Simulation summary

compound & space group & system & method & remark & result & experiment \\
\hline
Fe3 Ni2 & I4/mmm, tetragonal & - & r2SCAN, Reuss's bound at 300 K & - & r2SCAN Reuss-averaged bulk modulus at 300 K 177.6 GPa & Fe0.60Ni0.40 (alloy, Fm-3m): bulk modulus = 129 GPa (paramagnetic-state modulus) \\
Cr1 I1 S1 & Pmmn, orthorhombic & temperature: 300, mass of: I, mass: 35.5 & Boltzmann equation in r2SCAN+rVV10, with I's mass set to 35.5 & without scattering by spins & r2SCAN Boltzmann-transport lattice thermal conductivity κ$_{lat}$ at 300 K, averaged over x, y and z, with the mass of one element artificially changed 12.93 W/(m K); phonon thermal conductivity κ$_{ph}$ in the highest-κ direction at 300 K, from the Boltzmann equation with r2SCAN and a modified mass for one element 22.90 W/(m K); smallest principal component of the lattice thermal conductivity tensor at 300 K from the Boltzmann transport equation with r²SCAN and a modified mass for one element 1.46 W/(m K); ratio of κ$_{ph}$ along the most conductive direction to that along the least conductive at 300 K with one element assigned a different mass (Boltzmann transport, r²SCAN meta-GGA) 15.73; orientationally averaged lattice thermal conductivity κ$_l$ at 300 K with monoisotopic elements and mass substitution on one species (Peierls–Boltzmann equation, r2SCAN) 13.07 W/(m K); a-axis lattice thermal conductivity κ$_{lat}$ at 300 K with mass substitution on one element (r2SCAN, phonon BTE) 22.90 W/(m K) & - \\
ZnScGaO4 & P4122 & - & r2SCAN, at 300 K with vibrations & - & vibrationally corrected r²SCAN volume at 300 K 11.19 Å³/atom & - \\
K1 Sb1 & P2$_1$/c, monoclinic & - & r2SCAN & - & E$_{form}$ -0.58 eV/atom & formation enthalpy = -82.42 kJ/mol (298.15 K, National Bureau of Standards selected value) \\
Cd4ZnTe5 & R3m & - & evGW0 from r2SCAN & - & smallest direct gap from eigenvalue self-consistent GW0 1.79 eV & Cd4ZnTe5 (alloy, F-43m): band gap = 1.57 eV (300 K, optical transmission cut-on) \\
Au1 Cs1 Te1 & Pmma, orthorhombic & - & r2SCAN+rVV10 & - & theoretical density 6.51 g/cm³; formation energy ΔE$_{cp}$ relative to the most competing phases -57 meV/atom; cohesive energy E$_c$ 3.16 eV/atom & - \\
Ir1 Nb5 & Cmmm, orthorhombic & - & the bands' velocities (r2SCAN, with PBEsol's spin-orbit correction) & - & plasma frequency (r2SCAN, with any SOC correction) 5.48 eV & - \\
Al4 S8 Sn1 & R3m, rhombohedral & - & HSEsol, of the electrons alone, at long wavelengths & - & birefringence 0.076; refractive index 2.441 & - \\